Calculated properties

AgPd7Al (Imm2)
functional: MACE-MPA-0 (machine-learned potential)
mean atomic volume: 15 A^3/atom

ordered Hg₀.₅Zn₀.₅S (#122)
functional: LDA
mean atomic volume: 21 A^3/atom

Ba₂CuP₂O₈ (#12)
functional: GGA-PBEsol
remark: not the ground state
mean atomic volume: 16 A^3/atom

TiV₂Mn intermetallic (#71)
functional: GGA-PBEsol
mean atomic volume: 13 A^3/atom

Ti₆CSb₂ (#225)
functional: GGA-PBEsol
mean atomic volume: 16 A^3/atom

Heusler VNi₂Al
functional: MACE-MPA-0 (machine-learned potential)
mean atomic volume: 12 A^3/atom

Ta₂VFe₃ intermetallic (#194)
functional: GGA-PBEsol
mean atomic volume: 13 A^3/atom

barium silver bismuth arsenide Ba₂Ag₄BiAs₃ (#115)
functional: r²SCAN
mean atomic volume: 25 A^3/atom

ScNiSn intermetallic (#62)
functional: r²SCAN
mean atomic volume: 18 A^3/atom
observed: volume 18.03 Å³/atom (diffraction)

ordered HfZrMo₀.₂₅W₀.₇₅Ir (#215)
functional: r2SCAN-L
mean atomic volume: 18 A^3/atom

D019 WIr₃ (#194)
functional: HSE06
mean atomic volume: 14 A^3/atom
observed: volume 14.35 Å³/atom (diffraction)

rubidium lead tin selenide Rb₂PbSn₂Se₄ (#12)
functional: r²SCAN
mean atomic volume: 33 A^3/atom